Calculated properties

When orthorhombic Ta3TiSi8 (C222) (+2.4% uniaxial deformation along [010]) is calculated with GGA-PBEsol, the V/N is 14.3 Å3/atom.
When Ba2MnMoO6 (Fm-3m) is calculated with GGA-PBEsol, the V/N is 12.9 Å3/atom. When it is measured, the volume is 13.69 Å³/atom (diffraction).
We ran GGA-PBE on trigonal MgHgTe2 (P3m1) (remark: without LO-TO splitting) and found that its maximum zone-center phonon frequency (no LO-TO splitting) is 230 cm-1.
When orthorhombic PdAu7 (Cmmm) (under uniaxial strain of -3% in the [100] direction, other dimensions fixed) is calculated with WC (remark: doubtful), the strain energy per atom is 10.84 meV per atom.
We ran rSCAN on monoclinic SnGe2Si3N8 (C2) and found that its me* is 0.32 m0.
We ran SevenNet-0 (machine-learned potential) on cubic CaCdCo4O8 (F-43m) and found that its V/N is 11.0 Å3/atom.
We ran GGA-PBEsol on hexagonal LuMn5 (P6/mmm) (in the unit cell of LuNi5) and found that its net magnetic moment μ is 0.00 μB per atom.
When tetragonal Sr2HfTiO6 (P4/mbm) is calculated with GGA-PBE, the V/N is 13.1 Å3/atom.
We ran vdW-DF-cx on rhombohedral Cd2PCl (R3m) ((0001) plane strained biaxially by +1.6%) and found that its V/N is 28.3 Å3/atom.
When trigonal In2SeS (P3m1) (P3m1 ordered phase, 17% dissimilar pairs) is calculated with PBE+D3 (remark: doubtful: it includes the strain energy of another functional's geometry), the energy per atom referenced to the P-6m2-ordered phase with 33% unlike pairs is -0.017 meV per atom.
When SrVPb2 (I4/mmm) is calculated with GGA-PBEsol, the electronic density of states near the Fermi level (within about 0.2 eV) is 0.952 states/eV per atom.
We ran r²SCAN on AgNiTi2F11 (C2/m) and found that its net magnetic moment μ is 0.13 μB per atom.
We ran HSE06@PBE on LaYO3 (P3m1) and found that its computed smallest direct gap is 6.353 eV.
We ran GGA-PBE on monoclinic ZrGeSiO6 (P2) and found that its V/N is 18.7 Å3/atom.
When Ga3AlN3P (P3m1) is calculated with PET-OMAD-S (machine-learned potential), the elastic stiffness c44 is 66.46 GPa.
We ran r²SCAN on rhombohedral Cs4HgNi3F12 (R-3m) and found that its largest atomic spin magnetic moment is 1.734 Bohr magnetons.
We ran GGA-PBE on trigonal SrMn2As2 (P-3m1) ((0001) plane strained biaxially by +0.8%) and found that its largest atomic spin magnetic moment is 3.623 Bohr magnetons, its strain energy per atom is 0.574 meV per atom and its mean biaxial stress (tension positive) is 0.835 GPa. Measurements on unstrained SrMn2As2 (trigonal CaAl2Si2-type, P-3m1) find an ordered moment of 3.6 μB (for Mn, neutron diffraction).
When rhombohedral Fe2SnBiO6 (R3) is calculated with r²SCAN, the net magnetic moment μ is 0.07 μB per atom.
We ran SCAN on hexagonal IrAg (P-6m2) and found that its electronic density of states near the Fermi level (within about 0.2 eV) is 0.993 states/eV per atom.
We ran LDA on orthorhombic cesium peroxide (Immm) and found that its V/N is 23.6 Å3/atom. Experiment gives it a volume of 26.11 Å³/atom (diffraction).
We ran r²SCAN on hexagonal ZrScInC (P-6m2) ((10-10) plane strained biaxially by -1%) and found that its computed band gap is 0.00 eV.
When orthorhombic Na2PtO2 (Immm) ((001) plane strained biaxially by +2.4%) is calculated with GGA-PBE (remark: without LO-TO splitting), the maximum zone-center phonon frequency (no LO-TO splitting) is 523 cm-1.
We ran GGA-PBE on trigonal SnPbS4 (P3m1) and found that its directional harmonic mean hole mass ⟨1/mh*⟩⁻¹ is 0.990 m0.
We ran PBE+U on cubic zirconium nitride fluoride (F-43m) (remark: without LO-TO splitting) and found that its maximum zone-center phonon frequency (no LO-TO splitting) is 501 cm-1.